Simulation summary

With r2SCANh, we obtain for Cd4SSe3 in Pmm2 a calculated E_gap of 1.65 eV.

Calculations on K₂CsAsO₄ in I4̄2m with rSCAN (remark: doubtful: it includes the strain energy of another functional's geometry) yield a formation energy per atom of -1.81 eV per atom.

With GGA-PBEsol, we obtain for Pd₄FeTa in Cmmm a cell volume per atom of 14.4 Å³/atom.

As measured, CdCu2SiS4 (wurtz-stannite, Pmn21) at ambient pressure has a band gap of 2.45 eV (300 K, indirect). Calculations on CdCu₂SiS₄ in Pmn2₁ (at a pressure of 5 GPa) with vdW-DF-C09 yield a calculated E_gap of 1.46 eV.

Calculations on ordered Ta₀.₅Nb₀.₅ in Pmm2 with LDA (remark: doubtful: it includes the strain energy of another functional's geometry) yield a formation energy per atom of 0.02 eV per atom.

With r²SCAN, we obtain for CoAgNa₂Cl₆ in P3̄m1 a cell volume per atom of 25.7 Å³/atom.

With rev-vdW-DF2, we obtain for Nb₃S₂Te₄ in P3m1 a density of states N(E) averaged over approximately E_F ± 0.2 eV of 1.166 states/eV per atom.

With BEEF-vdW, we obtain for AlCo₅ in P4/mmm a density of states N(E) averaged over approximately E_F ± 0.2 eV of 1.065 states/eV per atom, a spin polarisation in the vicinity of the Fermi level of -68.32 % and a max. atomic spin moment m_s of 1.704 Bohr magnetons.

Calculations on Mo₆Ta in Fmmm with mBEEF yield a density of states N(E) averaged over approximately E_F ± 0.2 eV of 0.496 states/eV per atom.

With SevenNet-l3i5 (machine-learned potential), we obtain for perovskite-type Mn4C in Pm-3m (+1.2% uniaxial strain along [001]) an E_strained − E_unstrained of 1.475 meV per atom and a uniaxial tensile stress (negative in compression) of 3.657 GPa.

Calculations on Ga₃Ru₂Ti₃ in P6̄2m with GGA-PBEsol yield a density of states N(E) averaged over approximately E_F ± 0.2 eV of 0.684 states/eV per atom.

Calculations on C₈H₁₀INO in P1̄ with SevenNet-0+D3(BJ) (machine-learned potential) yield a cell volume per atom of 10.0 Å³/atom.

With HSE06, we obtain for Sc₃Mg₅ in Cmmm a calculated E_gap of 0.00 eV.

Calculations on AlSc₃YN₅ in Imm2 with BEEF-vdW yield a formation energy per atom of -1.58 eV per atom.

Calculations on Au₅W in Cmmm with PET-OMat-S (machine-learned potential) yield a Hill shear modulus of 27.01 GPa, an E_VRH of 76.72 GPa, a polycrystalline Poisson's ratio ν (Hill average) of 0.420, a longitudinal sound speed in the polycrystalline material of 3.265 km/s, a speed of sound (shear waves, polycrystal) of 1.213 km/s and a Debye temperature from elastic constants of 157.5 K.

In experiments on V2MgO4 (Fd-3m), the volume is 10.66 Å³/atom (diffraction). Calculations on V₂MgO₄ in Cmcm with PET-OMat-S (machine-learned potential) (remark: not the ground state) yield a cell volume per atom of 10.2 Å³/atom.

With G0W0+BSE, we obtain for C3H5N9 in P-1 (+1.5% biaxial strain in the (001) plane) a binding energy of the first direct exciton of 1.671 eV, a photon energy of the first optically allowed exciton resonance of 5.748 eV and a refractive index at 589 nm including excitonic effects of 1.638.

Calculations on CdPb₄S₂Se₃ in R3m (at a pressure of 4 GPa) with GGA-PBEsol yield a ΔV/V_0 of -5.705 %.

Calculations on AgLaF₄ in P4/mmm with PET-MAD-S 1.6 (machine-learned potential) yield a cell volume per atom of 15.8 Å³/atom.

With TM, we obtain for C12H14N2O2S4 in P21/c (remark: doubtful: it includes the strain energy of another functional's geometry) a formation energy per atom of -0.19 eV per atom.

With GGA-PBEsol, we obtain for AlGa₃BSb₅ in R3m a formation energy per atom of 0.08 eV per atom.

Calculations on In5P2Bi2Sb in C2 (-1.5% biaxial strain in the (001) plane) with HSE06 yield a calculated E_gap of 0.00 eV.

With SevenNet-l3i5 (machine-learned potential), we obtain for AlNaSiSe₄ in I4̄ a formation energy per atom of -0.79 eV per atom.

Calculations on HfTiGe in P4/nmm (+1% biaxial strain in the (110) plane) with r²SCAN yield a density of states N(E) averaged over approximately E_F ± 0.2 eV of 0.762 states/eV per atom, an E_strained − E_unstrained of 3.259 meV per atom and a mean biaxial stress (tension positive) of 3.062 GPa.

With GGA-PBEsol, we obtain for Ga₂Ca₃O₆ in I4/mmm (+2% strain along [100], no Poisson relaxation) a median energy of optical transitions of 7.978 eV, an E_strained − E_unstrained of 2.430 meV per atom and a uniaxial tensile stress (negative in compression) of 3.558 GPa.

Measurements on unstrained TiO (Fm-3m) find a volume of 9.11 Å³/atom (diffraction). With r²SCAN, we obtain for TiO (titanium monoxide) in P6̄2m ((0001) plane strained biaxially by +1.5%) a cell volume per atom of 10.5 Å³/atom.

Calculations on Zn₃PbSe₃Te in Pmm2 with AM05 yield a calculated direct band gap of 1.948 eV.

Calculations on Ta4MoSe10 in R3m with r2SCAN+rVV10 yield a lattice parameter a of 3.424 Å, a cell parameter along the c axis of 96.75 Å, a D_calc of 8.160 g/cm3 and an avg. NN distance r_NN of 2.581 Å.

With r2SCAN+D3(BJ), we obtain for Ag₃RhLa₄ in Pmm2 ((100) plane strained biaxially by -1.5%) a cell volume per atom of 26.7 Å³/atom.

Calculations on Sr₂SiO₄ (strontium orthosilicate) in I4/mmm with HSE06 yield a cell volume per atom of 12.0 Å³/atom.

When Nb2C (phase not stated) is measured, the formation enthalpy is -45.4 kcal/mol (298 K). Calculations on Nb₂C (diniobium carbide) in P3̄m1 with RPA@r2SCAN yield a formation energy per atom of -0.58 eV per atom.

Calculations on PtCo₃Ni₃Mn in P4mm with PET-OMat-S (machine-learned potential) (remark: without LO-TO splitting) yield a highest Γ-point phonon frequency of 264 cm-1.